First-principles data

According to DFT (PBEsol), VCoSi (space group F-43m) (-2% biaxial strain in the (001) plane) (remark: doubtful) has an orientationally averaged electronic relative permittivity ε_r,∞ of 28.08 and an orientationally averaged refractive index in the long-wavelength limit of 5.299. According to PBEsol+D3(BJ), RbBr (rubidium bromide) (space group Pm-3m, #221) ((001)-plane biaxial strain: +1%) has an orientationally averaged electronic relative permittivity ε_r,∞ of 3.092, an orientationally averaged refractive index in the long-wavelength limit of 1.758 and a birefringence n_∥ − n_⊥ relative to the optic axis of 0.000. As measured, unstrained RbBr (Fm-3m) has a refractive index of 1.532 (at 2000 nm). As measured, unstrained RbBr (phase not stated) has an electronic permittivity of 2.34 (squared refractive index extrapolated from visible to infinite wavelength). According to DFT (PBEsol), InRbBr4 (space group P21/c, #14) has an orientationally averaged electronic relative permittivity ε_r,∞ of 3.792, an orientationally averaged refractive index in the long-wavelength limit of 1.947 and a lowest zone-center optical phonon frequency (negative if imaginary) of 17.36 cm⁻¹. At the DFT (PBE) level, Al4P2AsSb (space group Pmm2) (+1.5% uniaxial strain along [100]) (remark: doubtful) shows an orientationally averaged electronic relative permittivity ε_r,∞ of 9.665 and an orientationally averaged refractive index in the long-wavelength limit of 3.109. According to DFT (PBEsol), Al2AsSb (space group P-4m2) (remark: doubtful) has an orientationally averaged electronic relative permittivity ε_r,∞ of 11.27. At the r²SCAN+D3(BJ) level, spinel CdY2S4 ((001)-plane biaxial strain: -0.5%) shows an orientationally averaged electronic relative permittivity ε_r,∞ of 5.528 and an orientationally averaged refractive index in the long-wavelength limit of 2.351. At the DFT (PBE) level, AlN (aluminum nitride) shows an orientationally averaged electronic relative permittivity ε_r,∞ of 4.474, an orientationally averaged refractive index in the long-wavelength limit of 2.115 and a birefringence n_∥ − n_⊥ relative to the optic axis of 0.052. Experiment gives it an electronic permittivity of 4.6 and a refractive index of 2.15 (at 413.3 nm). According to DFT (PBE), HfSe2 (hafnium diselenide) (space group P21/c, #14) ((100)-plane biaxial strain: +2%) (remark: doubtful) has an orientationally averaged electronic relative permittivity ε_r,∞ of 13.13 and an orientationally averaged refractive index in the long-wavelength limit of 3.623. In experiments on unstrained HfSe2 (P-3m1), the electronic permittivity is 8.05 (in the basal plane, infrared reflectivity) and the refractive index is 2.84. At the PBE+D3(BJ) level, 2H-silicon carbide (space group P63mc, #186) ((0001)-plane biaxial strain: +1%) shows an orientationally averaged electronic relative permittivity ε_r,∞ of 7.118. As measured, unstrained SiC (P63mc) has an electronic permittivity of 6.84 (along c, long-wavelength limit of Cauchy fit to measured indices). According to r2SCAN meta-GGA, ordered Hf0.5Zr0.5Se2 (space group P-4m2, #115) (remark: doubtful) has an orientationally averaged electronic relative permittivity ε_r,∞ of 13.85. According to DFT (PBEsol), Ba2PCl (space group R-3m, #166) (uniaxial strain ∥ [11-20]: -1.6%) (remark: doubtful) has an orientationally averaged electronic relative permittivity ε_r,∞ of 5.941 and an orientationally averaged refractive index in the long-wavelength limit of 2.437. According to DFT (PBEsol), PdK2C2 (space group P-3m1, #164) ((10-10)-plane biaxial strain: -1.5%) (remark: doubtful) has an orientationally averaged electronic relative permittivity ε_r,∞ of 6.083 and an orientationally averaged refractive index in the long-wavelength limit of 2.466. According to PBE+D2, B1 lithium chloride ((110)-plane biaxial strain: +1.6%) has an orientationally averaged electronic relative permittivity ε_r,∞ of 2.986 and an orientationally averaged refractive index in the long-wavelength limit of 1.728. Experimentally, unstrained LiCl (Fm-3m) has an electronic permittivity of 2.75. Experimentally, unstrained LiCl (NaCl type, Fm-3m) has a refractive index of 1.662 (at 589 nm, 291 K). At the DFT (PBE) level, ordered In0.5Al0.5N (space group P3m1, #156) (remark: doubtful) shows an orientationally averaged electronic relative permittivity ε_r,∞ of 6.587. According to r2SCAN meta-GGA, Pb2F2ClBr (space group P4mm, #99) (+3% axial strain along [100] at fixed cross-section) has an orientationally averaged electronic relative permittivity ε_r,∞ of 4.360 and an orientationally averaged refractive index in the long-wavelength limit of 2.088. According to DFT (PBEsol), ordered Ga0.5In0.5N (space group R-3m, #166) (remark: doubtful) has an orientationally averaged electronic relative permittivity ε_r,∞ of 9.614. According to DFT (PBEsol), CsCl-type RbI (space group Pm-3m) has an orientationally averaged electronic relative permittivity ε_r,∞ of 3.365. As measured, RbI (NaCl type, Fm-3m) has an electronic permittivity of 2.63. At the DFT (PBE) level, ordered Cd0.25Hg0.25Mg0.5Se (space group Pmm2, #25) (remark: doubtful) shows an orientationally averaged electronic relative permittivity ε_r,∞ of 6.901. According to DFT (PBEsol), InY4N5 (space group R-3m, #166) (remark: doubtful) has an orientationally averaged electronic relative permittivity ε_r,∞ of 10.29 and an orientationally averaged refractive index in the long-wavelength limit of 3.208. At the DFT (PBEsol) level, SnGaYMgN4 (space group Pm, #6) (remark: doubtful) shows an orientationally averaged electronic relative permittivity ε_r,∞ of 6.739. According to DFT (PBEsol), ZnSnO2 (space group Pm) (remark: doubtful) has an orientationally averaged electronic relative permittivity ε_r,∞ of 7.308. According to PBE+D3(BJ), ScInO3 (space group P3m1, #156) (remark: doubtful) has an orientationally averaged electronic relative permittivity ε_r,∞ of 5.544 and an orientationally averaged refractive index in the long-wavelength limit of 2.355. According to DFT (PBEsol), ZrGeO4 (zirconium germanate) (space group Cmmm, #65) (uniaxial strain ∥ [100]: +2%) (remark: doubtful) has an orientationally averaged electronic relative permittivity ε_r,∞ of 4.970 and an orientationally averaged refractive index in the long-wavelength limit of 2.229. At the DFT (PBEsol) level, 2H-copper indium oxide (space group P63/mmc, #194) (remark: doubtful) shows an orientationally averaged electronic relative permittivity ε_r,∞ of 5.513 and an orientationally averaged refractive index in the long-wavelength limit of 2.348. According to PBE+D3(BJ), In2SbI (space group P63mc, #186) ((0001)-plane biaxial strain: +1%) (remark: doubtful) has an orientationally averaged electronic relative permittivity ε_r,∞ of 11.89 and an orientationally averaged refractive index in the long-wavelength limit of 3.449. According to DFT-LDA, MoSeTe (space group R3m, #160) has an orientationally averaged electronic relative permittivity ε_r,∞ of 16.90 and an orientationally averaged refractive index in the long-wavelength limit of 4.111. According to DFT-LDA, BN (boron nitride) (space group F-43m, #216) (under 4.5 GPa) has an orientationally averaged electronic relative permittivity ε_r,∞ of 4.529. In the lab, BN (F-43m) at ambient pressure shows an electronic permittivity of 4.5. According to DFT (PBEsol), ZnSe (zinc selenide) ((001)-plane biaxial strain: -0.5%) (remark: doubtful) has an orientationally averaged electronic relative permittivity ε_r,∞ of 7.461 and an orientationally averaged refractive index in the long-wavelength limit of 2.732. As measured, unstrained ZnSe (F-43m) has an electronic permittivity of 5.7. As measured, unstrained ZnSe (cubic, F-43m) has a refractive index of 2.6 (single crystal, at 633 nm). According to DFT (PBE), rock-salt gallium nitride (space group Fm-3m, #225) has an orientationally averaged electronic relative permittivity ε_r,∞ of 8.498. Experiment gives GaN (hexagonal, P63mc) an electronic permittivity of 5.35 (298 K). According to DFT (PBE), GaAl4PAs4 (space group R3m) (remark: doubtful) has an orientationally averaged electronic relative permittivity ε_r,∞ of 9.911 and an orientationally averaged refractive index in the long-wavelength limit of 3.148. According to DFT-LDA, brucite-type H2CdO2 (uniaxial strain ∥ [0001]: -1.5%) has an orientationally averaged electronic relative permittivity ε_r,∞ of 3.742, an orientationally averaged refractive index in the long-wavelength limit of 1.934, a birefringence n_∥ − n_⊥ relative to the optic axis of -0.233 and a lowest zone-center optical phonon frequency (negative if imaginary) of 257.8 cm⁻¹. In experiments on unstrained H2CdO2 (P-3m1), the refractive index is 1.802 (at 589 nm, middle principal value). At the DFT (PBE) level, half-Heusler HfPtGe (space group F-43m) (remark: doubtful) shows an orientationally averaged electronic relative permittivity ε_r,∞ of 17.64 and an orientationally averaged refractive index in the long-wavelength limit of 4.199.